DFT results

1. UAsS (space group I4/mmm, No. 139): r2SCAN (remark: doubtful; without LO-TO splitting) highest optical phonon frequency at Γ 252 cm^-1
2. Al$_{4}$Ti$_{3}$C$_{6}$ (space group R$\bar{3}$m, No. 166): SevenNet-l3i5 (machine-learned potential) (remark: without LO-TO splitting) highest optical phonon frequency at Γ 846 cm^-1
3. C10HgMn2O10 (space group P-1): r2SCAN+rVV10 (remark: without LO-TO splitting) highest optical phonon frequency at Γ 2130 cm^-1
4. PdPtCu$_{4}$Zn$_{6}$ (space group I4/mmm, No. 139): PBEsol (remark: without LO-TO splitting) highest optical phonon frequency at Γ 227 cm^-1
5. Pb$_{3}$STe$_{2}$ (space group Immm, No. 71): PET-OMat-S (machine-learned potential) (remark: without LO-TO splitting) highest optical phonon frequency at Γ 157 cm^-1
6. Ti$_{4}$AuAsC$_{2}$ (space group P$\bar{6}$m2, No. 187): MACE-MPA-0 (machine-learned potential) (remark: without LO-TO splitting) highest optical phonon frequency at Γ 493 cm^-1
7. Zr2Li3Ga (space group Fmmm): MACE-MPA-0 (machine-learned potential) (remark: without LO-TO splitting) highest optical phonon frequency at Γ 384 cm^-1
8. PuOs$_{2}$Sn$_{2}$ (space group I4/mmm, No. 139): PBEsol (remark: without LO-TO splitting) highest optical phonon frequency at Γ 234 cm^-1
9. Sr2Au2PAs (space group P-6m2): MACE-MPA-0 (machine-learned potential) (remark: without LO-TO splitting) highest optical phonon frequency at Γ 176 cm^-1
10. BiAt3 (space group R-3): rev-vdW-DF2 (remark: without LO-TO splitting) highest optical phonon frequency at Γ 116 cm^-1
11. BeCdHg4Zn2Te8 (space group Cm): PET-OMat-S (machine-learned potential) (remark: without LO-TO splitting) highest optical phonon frequency at Γ 408 cm^-1
12. Ba$_{2}$MgCd$_{4}$Al$_{3}$ (space group P$\bar{4}$m2, No. 115): MACE-MPA-0 (machine-learned potential) (remark: without LO-TO splitting) highest optical phonon frequency at Γ 200 cm^-1
13. WZn$_{7}$ (space group Fm$\bar{3}$m, No. 225): PET-OMAD-S (machine-learned potential) (remark: without LO-TO splitting) highest optical phonon frequency at Γ 239 cm^-1
14. MgMoF$_{6}$ (space group Fm$\bar{3}$m, No. 225): MACE-MPA-0 (machine-learned potential) (remark: without LO-TO splitting) highest optical phonon frequency at Γ 584 cm^-1
15. Ru2PtAgAl6 (space group Amm2, No. 38): PET-OMat-S (machine-learned potential) (remark: without LO-TO splitting) highest optical phonon frequency at Γ 394 cm^-1
16. AgSbS (space group Pnma): PBEsol (remark: without LO-TO splitting) highest optical phonon frequency at Γ 341 cm^-1
17. CoPtSi$_{4}$ (space group P4/mmm, No. 123): r2SCAN (remark: without LO-TO splitting) highest optical phonon frequency at Γ 422 cm^-1
18. antiperovskite Ba$_{3}$SnO: MACE-MPA-0 (machine-learned potential) (remark: without LO-TO splitting) highest optical phonon frequency at Γ 127 cm^-1
19. Cd4SSeTe2 (space group I-42m): Stillinger-Weber (force field) (remark: without LO-TO splitting) highest optical phonon frequency at Γ 341 cm^-1
20. Co$_{3}$Ru$_{4}$Cu$_{5}$ (space group P3m1, No. 156): PBEsol (remark: without LO-TO splitting) highest optical phonon frequency at Γ 305 cm^-1
21. C5FeO5 (space group C2/c), at 3 GPa: PET-OMAD-S+D3(BJ) (machine-learned potential) (remark: without LO-TO splitting) highest optical phonon frequency at Γ 2114 cm^-1 [measured: C5FeO5 (C2/c) at ambient pressure: highest zone-centre phonon 2116 cm⁻¹ (120 K, Raman spectroscopy)]
22. CdSc$_{4}$Ir$_{2}$ (space group R$\bar{3}$m, No. 166): PBEsol (remark: without LO-TO splitting) highest optical phonon frequency at Γ 270 cm^-1
23. Ga$_{2}$InAs$_{2}$Sb (space group P3m1, No. 156): PET-OMAD-S (machine-learned potential) (remark: without LO-TO splitting) highest optical phonon frequency at Γ 248 cm^-1
24. Nb$_{2}$V$_{2}$Cr$_{6}$CoNi (space group P2/m, No. 10): MACE-MPA-0 (machine-learned potential) (remark: without LO-TO splitting) highest optical phonon frequency at Γ 272 cm^-1
25. Fr$_{2}$KInCl$_{6}$ (space group Fm$\bar{3}$m, No. 225): PBEsol (remark: without LO-TO splitting) highest optical phonon frequency at Γ 286 cm^-1
26. LiLa$_{2}$CuO$_{2}$S$_{2}$ (space group P$\bar{4}$m2, No. 115): PBEsol (remark: without LO-TO splitting) highest optical phonon frequency at Γ 483 cm^-1
27. C$_{8}$H$_{12}$N$_{4}$ (space group P$\bar{1}$, No. 2), 0.5 GPa: HSE06+D3(BJ) (remark: without LO-TO splitting) highest optical phonon frequency at Γ 3186 cm^-1
28. Sc$_{3}$VCo$_{4}$ (space group P4/mmm, No. 123): SevenNet-0 (machine-learned potential) (remark: without LO-TO splitting) highest optical phonon frequency at Γ 264 cm^-1
29. TaPd6Zn (space group P4/mmm): PET-OMat-S (machine-learned potential) (remark: without LO-TO splitting) highest optical phonon frequency at Γ 209 cm^-1
30. LuAgP$_{2}$ (space group P4/nmm, No. 129): MACE-MPA-0 (machine-learned potential) (remark: without LO-TO splitting) highest optical phonon frequency at Γ 266 cm^-1
31. Zr2MoAu (space group P4/mmm): PBEsol (remark: without LO-TO splitting) highest optical phonon frequency at Γ 235 cm^-1
32. La$_{2}$ZnPtO$_{6}$ (space group C2/m, No. 12): PBEsol (remark: without LO-TO splitting) highest optical phonon frequency at Γ 654 cm^-1